DFT results

TaRu2Co3 in P3m1 / GGA-PBEsol / volume: 12.6 Å³ per atom
rock-salt vanadium(III) nitride in Fm-3m / MS2 (remark: doubtful) / density of states within about 0.2 eV of the Fermi energy: 0.798 states/eV per atom
MgCdSe2 in R3m, on the lattice of MgZnSe2 / MACE-MPA-0 (machine-learned potential) / frequency of the lowest Γ-point optical mode (negative values denote imaginary frequencies): 19.12 cm⁻¹
Ga7AlP3As5 in Cm / GFN1-xTB (tight binding) / volume: 23.1 Å³ per atom
Cu4CdZnSn2S8 in P-42m, -0.5% biaxial strain in the (001) plane / GGA-PBEsol / volume: 20.0 Å³ per atom
InGaP2 in P3m1, -0.8% (0001) biaxial strain / GFN1-xTB (tight binding) / frequency of the lowest Γ-point optical mode (negative values denote imaginary frequencies): 53.25 cm⁻¹
greenockite (cadmium(II) sulfide), +2% (0001) biaxial strain / Stillinger-Weber (force field) / volume: 25.6 Å³ per atom [experiment: unstrained CdS (P63mc): volume = 25.12 Å³/atom (diffraction)]
HfTaNb2C4 in P-6m2, -2.25% uniaxial strain along [0001], other dimensions held / GGA-PBEsol / density of states within about 0.2 eV of the Fermi energy: 0.313 states/eV per atom
SnC2O6 in C2 / GGA-PBEsol / bulk modulus B: 99 GPa
Tl4O3, two-dimensional structure, ε_biax = +2% in plane / HSE06@PBE / computed minimum direct band gap: 2.095 eV
Co3Mn in Pm-3m / GGA-PBEsol (remark: doubtful) / volume: 10.0 Å³ per atom
In5NAs4 in R3m / MACE-MPA-0 (machine-learned potential) / formation energy per atom: -0.06 eV atom⁻¹
AgInSTe in C2, C2 order / PW91 (remark: doubtful: it includes the strain energy of another functional's geometry) / relative energy E_rel (reference: I212121 ordering): 2.775 meV/atom
galena (PbS) in Fm-3m, +1.5% uniaxial strain along [001], other dimensions held / GGA-PBE / computed E_g: 0.36 eV [experiment: unstrained PbS (Fm-3m): band gap = 0.41 eV (bulk)]
CoMnFeS4 in Imma / WC (remark: not the ground state; doubtful: it includes the strain energy of another functional's geometry) / formation energy per atom: -0.53 eV atom⁻¹
CaZn3O4 in Amm2 / GGA-PBE / computed E_g: 1.17 eV
NaLiMnF4 in P4_122 / PBE+U / maximum site-projected spin moment: 4.670 μ_B
Cd4Hg3SeTe6 in R3m / GGA-PBE / formation energy per atom: -0.33 eV atom⁻¹
ScHf5 in P-62m, 3 GPa / r²SCAN / density of states within about 0.2 eV of the Fermi energy: 0.591 states/eV per atom
Ge5Si11 in Pm, -0.5% (001) biaxial strain / GFN1-xTB (tight binding) / volume: 22.5 Å³ per atom
Mg4SSe3 in Pm / GGA-PBEsol / volumetric mass density: 3.018 g/cm3 / average nearest-neighbour interatomic distance: 2.509 Å / length of lattice vector a: 6.688 Å / b-axis length: 4.169 Å / length of lattice vector c: 7.226 Å / β angle of the conventional unit cell: 90.02 °
VMoSe4 in P-6m2, 6 GPa / rev-vdW-DF2 / D(E_F): 0.357 states/eV per atom / degree of spin polarisation around E_F: -31.03 % / maximum site-projected spin moment: 0.647 μ_B
AuCdSb in F-43m, uniaxial [001] strain of +2.4%, laterally clamped / PET-OMat-S (machine-learned potential) / E_strain: 2.495 meV/atom / σ_uniaxial (tensile > 0): 1.257 GPa
Pb2SSe in R-3m, uniaxial strain ∥ [1-100]: -0.5% / GGA-PBE / volume: 28.5 Å³ per atom
cadmium metastannate in C2/m / GGA-PBE / length of lattice vector a: 12.58 Å / b-axis length: 3.315 Å / length of lattice vector c: 6.879 Å / volumetric mass density: 6.580 g/cm3 / average nearest-neighbour interatomic distance: 2.097 Å / β angle of the conventional unit cell: 100.9 ° [experiment: CdSnO3 (perovskite type, Pnma): density = 7.615 g/cm³ (X-ray cell volume)]
MoPb2 in P6422, -2.25% uniaxial strain along [1-100] / EAM (force field) / E_strain: 3.661 meV/atom / σ_uniaxial (tensile > 0): -2.104 GPa
Ti2IrPdSi4 in Pm / GGA-PBE / density of states within about 0.2 eV of the Fermi energy: 0.561 states/eV per atom
YScInN3 in I4mm, +2% biaxial strain in (100), no Poisson relaxation / r²SCAN (remark: without LO-TO splitting) / top zone-centre optical mode: 566 cm⁻¹
SrCaTiFeO6 in F-43m / GGA-PBEsol / density of states within about 0.2 eV of the Fermi energy: 0.313 states/eV per atom / degree of spin polarisation around E_F: -98.99 % / maximum site-projected spin moment: 1.663 μ_B
Ga4As3P in P-43m / SevenNet-0 (machine-learned potential) / G_Hill: 28.91 GPa / VRH-averaged elastic modulus E: 75.37 GPa / C11: 94.03 GPa / C12: 48.91 GPa / C44: 34.12 GPa / isotropic Poisson ratio (VRH): 0.304
Ru2FeSn in Fm-3m / LDA / density of states within about 0.2 eV of the Fermi energy: 0.830 states/eV per atom / mean Fermi velocity ⟨v_F⟩: 3.005 10⁵ m/s / degree of spin polarisation around E_F: 39.25 % / maximum site-projected spin moment: 2.850 μ_B [experiment: ordered moment = 3.16 μB (for Fe, 15 K, neutron powder diffraction)]
NbSiC2 in P3m1 / PET-OMat-S (machine-learned potential) / G_Hill: 58.46 GPa / VRH-averaged elastic modulus E: 158.7 GPa / C11: 314.7 GPa / C12: 108.4 GPa / C13: 109.9 GPa / C33: 387.3 GPa